DFT results

Crystal; Space group; Theory; Remark; Result; observed
alpha-selenium dioxide; -; BLYP; -; "lattice constant a 9.113 angstrom; unit-cell parameter c 5.310 angstrom"; a = 8.35 Å (tetragonal)
cubic YAg intermetallic; Pm-3m, cubic; rev-vdW-DF2; -; lattice constant a 3.610 angstrom; a = 3.619 Å (300 K)
witherite (barium carbonate); Pnma, orthorhombic; optB88-vdW; -; "lattice constant a 6.344 angstrom; unit-cell edge length b 5.350 angstrom; unit-cell parameter c 8.932 angstrom"; a = 6.434, b = 5.316, c = 8.906 Å (diffraction, on the paper's own axes)
cubic potassium iodide; Fm-3m, cubic; MS2; -; lattice constant a 7.087 angstrom; a = 7.05 Å (298 K)
SrFe2As2; I4/mmm; r²SCAN; -; "lattice constant a 3.973 angstrom; unit-cell parameter c 12.663 angstrom"; a = 3.926, c = 12.375 Å (tetragonal ThCr2Si2 type, powder X-ray diffraction)
ScF3; Pm-3m; r2SCAN+D4; -; lattice constant a 4.025 angstrom; a = 4.011 Å (ReO3 type, 298 K)
monoclinic NaV2O4 (sodium vanadium oxide); C2/c, monoclinic; r2SCAN+D3; -; "lattice constant a 11.597 angstrom; unit-cell edge length b 5.743 angstrom; unit-cell parameter c 5.044 angstrom; β 107.52 degrees"; -
orthorhombic RuGa2 intermetallic; Fddd, orthorhombic; optB88-vdW; -; "lattice constant a 4.791 angstrom; unit-cell edge length b 8.310 angstrom; unit-cell parameter c 8.742 angstrom"; a = 8.19, c = 8.712 Å (orthorhombic TiSi2 type, ceramic, powder XRD, on the paper's own axes)
orthorhombic SrSn2Se4 (strontium tin selenide); Fdd2, orthorhombic; BLYP; it relaxed far from the starting structure; "lattice constant a 22.999 angstrom; unit-cell edge length b 22.319 angstrom; unit-cell parameter c 15.162 angstrom"; a = 21.892, b = 21.893, c = 13.547 Å (293 K, diffraction, on the paper's own axes)
tolbachite (copper(II) chloride); C2/m, monoclinic; r²SCAN; -; "lattice constant a 6.972 angstrom; unit-cell edge length b 3.295 angstrom; unit-cell parameter c 6.844 angstrom; β 119.22 degrees"; a = 6.799, b = 3.294, c = 6.772 Å (monoclinic layered, 2.55 K, neutron powder diffraction, on the paper's own axes)
tetragonal lutetium nickel borocarbide; I4/mmm, tetragonal; rev-vdW-DF2; -; "lattice constant a 3.455 angstrom; unit-cell parameter c 10.520 angstrom"; a = 3.462 Å (298 K)
lacunar spinel GaNb4S8; -; r2SCAN+rVV10; -; lattice constant a 9.988 angstrom; a = 10.02 Å (X-ray diffraction)
Li2ZnGe; F-43m; MS2; -; lattice constant a 6.058 angstrom; a = 6.123 Å (cubic, single crystal, 298 K, single-crystal X-ray diffraction)
Tl3AsS4 fangite; -; GGA-PBE; -; "lattice constant a 9.312 angstrom; unit-cell edge length b 11.140 angstrom; unit-cell parameter c 9.350 angstrom"; a = 8.894, b = 10.855, c = 9.079 Å (diffraction, on the paper's own axes)
Ag2Mo2O7; P-1; HSE06+D3; -; "lattice constant a 6.025 angstrom; unit-cell edge length b 7.528 angstrom; unit-cell parameter c 7.637 angstrom; angle between the b and c axes 110.98 degrees; β 92.78 degrees; unit-cell parameter γ 113.25 degrees"; a = 6.097, b = 7.507, c = 7.678 Å (295 K, powder XRD, on the paper's own axes)
tetragonal uranium diarsenide; P4/nmm, tetragonal; MS2; -; "lattice constant a 3.929 angstrom; unit-cell parameter c 7.970 angstrom"; a = 3.954, c = 8.116 Å (diffraction)
orthorhombic chromium(II) chloride; Pnnm, orthorhombic; GGA-PBEsol; -; "lattice constant a 5.943 angstrom; unit-cell edge length b 6.468 angstrom; unit-cell parameter c 3.361 angstrom"; a = 5.974, b = 6.624, c = 3.488 Å (diffraction, on the paper's own axes)
cubic Cr23C6 (chromium carbide); Fm-3m, cubic; LAK; -; lattice constant a 11.088 angstrom; a = 10.656 Å (Cr23C6 type)
C15 TmPt2; -; r2SCAN+D4; -; lattice constant a 7.566 angstrom; a = 7.556 Å (MgCu2 type (C15))
L12 PtCu3; -; r2SCAN+D3; -; lattice constant a 3.660 angstrom; a = 3.717 Å (cubic)
Ag8SnSe6; Pmn21; r²SCAN; it relaxed far from the starting structure; "lattice constant a 8.061 angstrom; unit-cell edge length b 7.837 angstrom; unit-cell parameter c 11.009 angstrom"; a = 11.07 Å (β', 298 K, on the paper's own axes)
tetragonal Li2PbGeS4; I-42m, tetragonal; BEEF-vdW; -; "lattice constant a 6.528 angstrom; unit-cell parameter c 8.156 angstrom"; a = 6.522, c = 7.76 Å (tetragonal, 173 K)
K3B6O10Br; R3m; rev-vdW-DF2; -; "lattice constant a 10.145 angstrom; unit-cell parameter c 8.830 angstrom"; a = 10.115, c = 8.859 Å (293 K, diffraction)
monoclinic RbAuI3 (rubidium gold iodide); C2/m, monoclinic; GGA-PBEsol; -; "lattice constant a 13.342 angstrom; unit-cell edge length b 7.897 angstrom; unit-cell parameter c 8.425 angstrom; β 118.51 degrees"; a = 13.447, b = 7.873, c = 8.767 Å (single crystal, 200 K, single-crystal X-ray diffraction, on the paper's own axes)
chalcopyrite cadmium silicon arsenide; -; GGA-PBEsol; -; "lattice constant a 5.876 angstrom; unit-cell parameter c 10.959 angstrom"; a = 5.884, c = 10.882 Å (chalcopyrite, 298 K)
tetragonal thallium gallium telluride; I4/mcm, tetragonal; r2SCAN+rVV10; -; "lattice constant a 8.465 angstrom; unit-cell parameter c 6.837 angstrom"; a = 8.429 Å
cubic spinel germanium nitride; -; vdW-DF3-opt2; -; lattice constant a 8.268 angstrom; a = 8.213 Å (γ, spinel)
strontiofluorite (strontium fluoride); -; revPBE+D3; -; lattice constant a 5.859 angstrom; a = 5.78 Å
B2 rhodium aluminide; Pm-3m, cubic; MS2; -; lattice constant a 2.974 angstrom; a = 2.98 Å (CsCl type)
PbF2; Fm-3m; r2SCAN+D3; -; lattice constant a 5.904 angstrom; a = 5.94 Å (β, fluorite)
tetragonal copper(II) metaarsenite; P4_2/mbc, tetragonal; HSE06; -; "lattice constant a 8.883 angstrom; unit-cell parameter c 5.562 angstrom"; a = 8.57 Å (trippkeite, X-ray powder diffraction)
A15 Cr3Ir; -; BLYP; -; lattice constant a 4.741 angstrom; a = 4.685 Å (A15)